- CaCu8Zn4 intermetallic [C2/m], Hg incorporated on the Zn sublattice (HgZn), 1 out of 8: r2SCAN mean density of states in a window of roughly ±0.4 eV centred on E_F 0.338 states/eV per atom
- SrMg2AuGa [I4mm], neutral Au-on-Ga antisite, 25-atom cell: HSE06 mean density of states in a window of roughly ±0.4 eV centred on E_F 0.454 states/eV per atom
- vanadium aluminum germanide V8AlGe2 [C2/m]: PBEsol mean density of states in a window of roughly ±0.4 eV centred on E_F 0.850 states/eV per atom
- CoAu5In2 intermetallic [Pm]: HSE06 mean density of states in a window of roughly ±0.4 eV centred on E_F 0.254 states/eV per atom, spin polarization P close to the Fermi level -2.14 %, max. atomic spin moment m_s 1.998 μ_B
- NbPt7 intermetallic [C2/m]: HSE06 mean density of states in a window of roughly ±0.4 eV centred on E_F 0.546 states/eV per atom
- Rh2In9 intermetallic [P21/c], Pt incorporated on the Rh sublattice (PtRh), 1 out of 8: SOGGA mean density of states in a window of roughly ±0.4 eV centred on E_F 0.350 states/eV per atom
- Rh2CoAl4 intermetallic [P4/mmm], Ir incorporated on the Rh sublattice (IrRh) (site 1 of 2), 1 out of 8: HISS mean density of states in a window of roughly ±0.4 eV centred on E_F 0.256 states/eV per atom
- copper selenophosphate [P-43m], Sb incorporated on the Se sublattice (SbSe), 1 out of 16: OFR2 mean density of states in a window of roughly ±0.4 eV centred on E_F 0.394 states/eV per atom
- Ta3W3Mo intermetallic [Cm]: LAK mean density of states in a window of roughly ±0.4 eV centred on E_F 0.631 states/eV per atom
- NbSn5 intermetallic [Pmma], neutral interstitial O atom (O_i), 24-atom simulation cell: SCAN mean density of states in a window of roughly ±0.4 eV centred on E_F 0.429 states/eV per atom
- niobium tungsten silicide NbW3Si8 [P4/mmm], neutral W vacancy (VW) (site 2 of 2), 48-atom simulation cell: PBEsol mean density of states in a window of roughly ±0.4 eV centred on E_F 0.237 states/eV per atom
- zirconium nickel phosphide ZrNi4P2 [P42/mnm]: HSE06 mean density of states in a window of roughly ±0.4 eV centred on E_F 0.497 states/eV per atom
- Mn2NiPd [P4/mmm]: r2SCAN+rVV10 (remark: doubtful: it relaxed to a cell whose proportions differ from the given one's by over 8%) mean density of states in a window of roughly ±0.4 eV centred on E_F 0.387 states/eV per atom, spin polarization P close to the Fermi level -26.13 %, max. atomic spin moment m_s 3.997 μ_B
- ruthenium zinc oxide Ru2ZnO6 [P42/mnm]: TM mean density of states in a window of roughly ±0.4 eV centred on E_F 0.580 states/eV per atom
- ZrCuSn intermetallic [P-6m2]: r2SCAN mean density of states in a window of roughly ±0.4 eV centred on E_F 0.419 states/eV per atom
- nickel gallium arsenide Ni5GaAs [P4/mmm], Si incorporated on the As sublattice (SiAs), 1 out of 4: PBEsol mean density of states in a window of roughly ±0.4 eV centred on E_F 0.621 states/eV per atom
- TiNbMo5 intermetallic [Fmm2]: r2SCAN mean density of states in a window of roughly ±0.4 eV centred on E_F 0.779 states/eV per atom
- hafnium titanium aluminum carbide HfTi4Al2C3 [R3m], Si incorporated on the Al sublattice (SiAl) (next to 6 Al, 3 Hf and 3 Ti), 1 out of 8: r2SCAN+SOC mean density of states in a window of roughly ±0.4 eV centred on E_F 0.308 states/eV per atom
- theta-tantalum mononitride, Al incorporated on the Ta sublattice (AlTa), 1 out of 18: HSE06 mean density of states in a window of roughly ±0.4 eV centred on E_F 0.174 states/eV per atom
- titanium hafnium molybdenum carbide Ti2Hf2MoC5 [R-3m], Zr incorporated on the Hf sublattice (ZrHf), 1 out of 8: r2SCAN mean density of states in a window of roughly ±0.4 eV centred on E_F 0.225 states/eV per atom
- Y2Ir4CoSi3 [P-4m2], Ni substituting for Ir (site 1 of 3), 1 in 16: HSE06 mean density of states in a window of roughly ±0.4 eV centred on E_F 0.391 states/eV per atom, spin polarization P close to the Fermi level -3.56 %, total spin magnetic moment of the cell 8.61 μ_B, max. atomic spin moment m_s 2.225 μ_B
- RuSn2 [I4/mcm], Cd substituting for Ru, 1 in 8: r2SCAN+SOC mean density of states in a window of roughly ±0.4 eV centred on E_F 0.474 states/eV per atom
- manganese distannide [I4/mcm]: PBEsol mean density of states in a window of roughly ±0.4 eV centred on E_F 0.616 states/eV per atom, spin polarization P close to the Fermi level -25.14 %, max. atomic spin moment m_s 2.261 μ_B [experimental value: ordered moment 2.33 μB (for Mn, neutron diffraction)]
- PtIn2 intermetallic [Fm-3m], Sn incorporated on the Pt sublattice (SnPt), x_Sn = 25%: LDA mean density of states in a window of roughly ±0.4 eV centred on E_F 0.311 states/eV per atom
- D019 Ir3W [P63/mmc], Mn incorporated on the W sublattice (MnW), x_Mn = 8.33%: PBEsol mean density of states in a window of roughly ±0.4 eV centred on E_F 0.550 states/eV per atom, spin polarization P close to the Fermi level 8.01 %, total spin magnetic moment of the cell 3.966 μ_B, max. atomic spin moment m_s 3.405 μ_B
- Au3Al intermetallic [Fmmm]: LAK mean density of states in a window of roughly ±0.4 eV centred on E_F 0.264 states/eV per atom
- CaCo2PSi [I4mm], Rh incorporated on the Co sublattice (RhCo), 1 out of 10: HSE06 mean density of states in a window of roughly ±0.4 eV centred on E_F 0.234 states/eV per atom
- barium calcium indium antimonide Ba2CaIn2Sb4 [C2/m]: HSE06 (remark: doubtful) mean density of states in a window of roughly ±0.4 eV centred on E_F 0.202 states/eV per atom
- Pt4Ag5 intermetallic [I4/mmm]: PBEsol mean density of states in a window of roughly ±0.4 eV centred on E_F 0.709 states/eV per atom
- Ca2Pd3Ga intermetallic [R-3m]: HSE06 mean density of states in a window of roughly ±0.4 eV centred on E_F 0.320 states/eV per atom, G_Hill 34.91 GPa, modulus of elasticity (Hill average) 92.41 GPa, elastic stiffness coefficient c11 145.9 GPa, elastic stiffness coefficient c12 49.58 GPa, elastic stiffness coefficient c13 57.33 GPa
- YAu2Ga2 intermetallic [Cmme], Cd incorporated on the Ga sublattice (CdGa) (4-fold site), 1 out of 12: BEEF-vdW mean density of states in a window of roughly ±0.4 eV centred on E_F 0.466 states/eV per atom
- ordered PtSSe0.5Te0.5 [Cm], neutral interstitial Cu atom (Cu_i), 36-atom simulation cell: rev-vdW-DF2 mean density of states in a window of roughly ±0.4 eV centred on E_F 0.288 states/eV per atom